DFT results

Crystal & Symmetry & Case & Method & Remark & Result & observed \\
\hline
AcH2 & Fm-3m & neutral point defect V_H, 48-atom cell, H-rich growth conditions & r2SCAN meta-GGA & - & formation enthalpy 1.50 eV & - \\
K2MgCl4 & I4/mmm & - & SevenNet-0 (machine-learned potential) & - & formation energy -2.01 eV atom⁻¹ & - \\
L12 Fe3Ga & Pm-3m & - & GGA-PBEsol & - & cell length a 3.598 angstrom; density ρ 8.456 g/cm3; average nearest-neighbour interatomic distance 2.544 angstrom; minimum interatomic distance 2.544 angstrom & a = 3.679 Å (diffraction) \\
SSe2TeZn4 & P-42m & neutral point defect S_Se, 32 atoms per supercell, pure elements as reference & GGA-PBEsol & - & formation enthalpy -0.20 eV & - \\
TiO2 & Pnma & (001) surface, 4.5 Å film & optB88-vdW & - & electron affinity χ 4.20 eV & TiO2 (phase not stated): electron affinity = 4.2 eV (approximate, solar cell photoanode) \\
CSi7 & Pm & - & PW91 & - & density of states N(E) averaged over approximately EF ± 0.4 eV 0.057 states/eV per atom & - \\
AlInN2 & R3m & (11-20) facet, slab thickness = 9.9 Å & GGA-PBEsol & - & VBM depth below vacuum 5.26 eV & - \\
Si3C2Sn & Cmc21 & - & MACE-MPA-0 (machine-learned potential) & - & elastic-constant Debye temperature TD 466.3 K & - \\
Ge2Si3 & C2/m & point defect P_Si (site 2 of 3), substitution level 1/18 & MACE-MPA-0 (machine-learned potential) & - & ΔE_sub -0.06 eV & - \\
In2PSb & P3m1 & (11-20) facet, slab thickness = 8.7 Å & GGA-PBEsol & - & calculated lowest direct band-gap energy E_dir 1.074 eV & - \\
BrGeI & - & sheet & PET-OMAD-S (machine-learned potential) & doubtful: the cell and its end members may not have kept one structure & mixing enthalpy ΔH_mix with respect to GeI2 and GeBr2 in the same 2D structure 2.055 meV/atom & - \\
Ba2O5S & C2/m & - & GGA-PBE & doubtful & hole effective mass (harmonic mean over directions) 3.279 m0 & - \\
AlPS2Se2 & P-4 & neutral point defect V_P, 24 atoms per supercell, pure elements as reference & PBEsol+D3 & doubtful: it includes the strain energy of another functional's geometry & formation enthalpy 3.88 eV & - \\
GeSiO4 & C2221 & F substituting for O (site 2 of 2), 1 in 16 & HSE06@PBE & doubtful & calculated widest DOS gap near the Fermi level EF 2.225 eV & - \\
InGa2SbAs2 & P3m1 & (11-20) surface, 4.3 Å film & r2SCAN meta-GGA & doubtful: it includes the strain energy of another functional's geometry & surface energy γ 0.45 J m-2 & - \\
CoFe2Ni & P4/mmm & - & MACE-MPA-0 (machine-learned potential) & - & formation energy 0.01 eV atom⁻¹ & - \\
Mo4S3Se5 & Cm & sheet, 2L & r2SCAN meta-GGA & doubtful & electron affinity χ 4.00 eV & - \\
NiAg & P-6m2 & (11-20) surface, 6.8 Å film & GGA-PBE & - & density of states N(E) averaged over approximately EF ± 0.2 eV 1.173 states/eV per atom; maximum atom-resolved spin moment 0.613 μB & - \\
rock-salt SrO & Fm-3m & (110) surface, 3.6 Å film & r2SCAN meta-GGA & doubtful: it includes the strain energy of another functional's geometry & surface energy γ 1.06 J m-2 & - \\
S2Se2TeZn5 & I-4m2 & (100) facet, slab thickness = 6.1 Å & PBE+D3(BJ) & doubtful: it includes the strain energy of another functional's geometry & surface energy γ 0.57 J m-2 & - \\
STeW & P-6m2 & point defect I_Te, substitution level 1/8 & MACE-MPA-0+D3(BJ) (machine-learned potential) & - & ΔE_sub 0.29 eV & - \\
MnBiSbTe4 & - & sheet & GGA-PBEsol & - & VBM depth below vacuum 4.45 eV & - \\
AlGaNP & R3m & point defect Mg_Ga, doped with 14.3% magnesium & GGA-PBEsol & doubtful: the moment doesn't fit the electron count, so bands are partly filled on this k-mesh & calculated energy gap between occupied and unoccupied states 0.000 eV & - \\
tungstenite (S2W) & P63/mmc & sheet, 4L & HSE06@PBE & - & VBM depth below vacuum 5.36 eV & S2W (R3m): ionisation energy = 5.74 eV (film, 1 layer) \\